Computed values

| compound | symmetry | functional | volume per atom [Å^3/atom] | lab value |
|---|---|---|---|---|
| cubic BaZrO3 | Pm-3m, No. 221 | PBEsol | 14.7 | volume 14.73 Å³/atom (diffraction) |
| LiNbO3-type MgSiO3 | - | rigid-ion Morse (force field) | 8.9 | MgSiO3 (Pbca): volume 10.41 Å³/atom (diffraction) |